Computed values

We ran r2SCAN meta-GGA on PtRhFeMo (I-4m2) and found that its average atomic basin volume of molybdenum from Bader analysis is 13.1 Å3, its average atomic basin volume of iron from Bader analysis is 10.5 Å3, its average atomic basin volume of rhodium from Bader analysis is 15.2 Å3 and its average atomic basin volume of platinum from Bader analysis is 17.7 Å3. When Tl2CeNdS4 (P2/m) is calculated with r²SCAN+rVV10, the mean atomic volume is 27.9 Å3/atom. When AlAuHf2 (Amm2) is calculated with r2SCAN meta-GGA, the ωp is 4.19 eV, the vF,rms is 4.04 ×10⁵ m/s, the interconnect figure of merit ρλ is 12.3 ×10⁻¹⁶ Ω m², the ħω_p,min is 2.85 eV, the maximum Drude plasma frequency is 5.15 eV and the resistivity–mean free path product along the best axis is 8.98 ×10⁻¹⁶ Ω m². We ran HSE06 hybrid DFT on GaInS3 (P1) and found that its calculated smallest direct gap is 1.63 eV and its calculated energy gap including spin-orbit interaction is 1.63 eV. Measurements on GaInS3 (P61) find a band gap of 2.73 eV (imaging spectroscopic ellipsometry). When RbCr2RhO8 (C2/m) is calculated with r²SCAN with spin–orbit coupling, the valence-band spin splitting is 0.00 meV, the spin-splitting parameter α of the valence band is 0.00 eV Å, the conduction band spin-splitting energy is 0.00 meV and the CB spin-splitting coefficient α is 0.00 eV Å. We ran r2SCAN meta-GGA on TaCuO3 (Pnma) and found that its energy spacing of the two uppermost valence bands is 0.00 eV. We ran r²SCAN+rVV10 on PtCo5Se12 (C2/m) and found that its first-neighbor distance r(Co–Se) is 2.35 Å and its first-neighbor distance r(Pt–Se) is 2.49 Å. We ran r2SCAN meta-GGA on Al2AgLaSi (Imm2) and found that its L* value is 77, its CIELAB a* (+ red, − green) is -2, its CIELAB yellow-blue coordinate b* is -3 and its CIELAB chroma C* is 4. We ran r2SCAN meta-GGA on Cr3B2 (P4/mbm) and found that its density of states at the Fermi level is 0.66 per eV per atom. When AuLaSi3 (I4mm) is calculated with r2SCAN meta-GGA, the electron occupation of the 5d subshell per lanthanum atom is 2.2, the occupied La 5d band centre relative to EF is -3.75 eV, the electron occupation of the 4f subshell per lanthanum atom is 0.2, the occupied La 4f band centre relative to EF is -2.06 eV, the electron occupation of the 5d subshell per gold atom is 9.4 and the occupied Au 5d band centre relative to EF is -6.47 eV. When In2CuSe4 (I-4) is calculated with r²SCAN+rVV10 (remark: metallic, and in good metals electrons carry most of the heat), the ratio of bulk modulus to shear modulus is 2.81, the compressional wave velocity is 3.19 km s⁻¹, the transverse speed of sound is 1.57 km s⁻¹, the vm is 1.76 km s⁻¹, the Debye temperature θD is 178 K and the κph,min is 0.40 W/m·K. When Rh2Li3NaO6 (C2/m) is calculated with r2SCAN meta-GGA, the Rh 4d PDOS at EF (states/eV/Rh atom) is 0.96 and the O 2p PDOS at EF (states/eV/O atom) is 0.26. When Sc4AsPSe2 (P2/m) is calculated with r2SCAN meta-GGA, the mean atomic volume is 20.1 Å3/atom. When La6AsSe2S3 (C2/m) is calculated with r²SCAN+rVV10, the ⟨q_Bader⟩(La) is 1.58 e, the ⟨q_Bader⟩(As) is -1.79 e, the ⟨q_Bader⟩(Se) is -1.47 e and the ⟨q_Bader⟩(S) is -1.58 e. When ReRb2F6 (P-3m1) is calculated with r2SCAN meta-GGA, the Weiss constant θ is -5.8 K. We ran r2SCAN meta-GGA on TaNbSb4 (Cm) and found that its DOS at the Fermi level (SOC included) is 0.12 per eV per atom.